DFT results

L12 TiCo₃, +1.2% biaxial strain in the (110) plane
functional: PBEsol
volume: 11.3 Å³ per atom
experiment: unstrained TiCo3 (Pm-3m): volume = 11.38 Å³/atom (diffraction)

AuS₂Cl (space group C222₁)
functional: r2SCAN+D4
volume: 24.6 Å³ per atom

lead titanium oxide (PbTiO₃) (space group P2₁/m), +3% biaxial strain in the (100) plane
functional: HSE06
volume: 16.1 Å³ per atom
experiment: unstrained PbTiO3 (P4mm): volume = 12.68 Å³/atom (298 K, diffraction)

Cs₂K₂Cd₂Te₃Se (space group C2)
functional: r2SCAN
volume: 39.9 Å³ per atom

KCa₂InI₆ (space group R3)
functional: r2SCAN
volume: 43.9 Å³ per atom

AlB2-type titanium diboride, -1.5% uniaxial strain along [11-20]
functional: CHGNet 0.3.0 (machine-learned potential)
volume: 8.5 Å³ per atom
experiment: unstrained TiB2 (P6/mmm): volume = 8.59 Å³/atom (diffraction)

Al₅As₂Sb₃ (space group R3̄m), -3% biaxial strain in the (11-20) plane
functional: LAK
volume: 21.1 Å³ per atom

IrSF (space group P3m1), at 4 GPa
functional: rVV10
volume: 14.9 Å³ per atom

Cd₆S₃Se₂Te (space group P31m)
functional: PET-OMat-S (machine-learned potential)
volume: 29.0 Å³ per atom

ditantalum silicide (Ta₂Si) (space group I4/mcm), -1.2% uniaxial strain along [100]
functional: OFR2
volume: 15.8 Å³ per atom

In2Ga2AsSb3 (space group P-4m2)
functional: rev-vdW-DF2
remark: doubtful: the cell isn't fully relaxed
volume: 31.6 Å³ per atom

ZrFe₄Au (space group F4̄3m)
functional: r2SCAN
volume: 14.1 Å³ per atom

Ag₆N₂O₆SeS (space group R3)
functional: r2SCAN
volume: 14.5 Å³ per atom

HfNiGa (space group I4mm)
functional: PBEsol
volume: 14.9 Å³ per atom

MgInAlO₄ (space group R3m), +2% uniaxial strain along [0001]
functional: MS0
volume: 11.3 Å³ per atom

Rh₃P₃I₅Cl (space group P31m)
functional: HSE06+D3(BJ)
volume: 23.5 Å³ per atom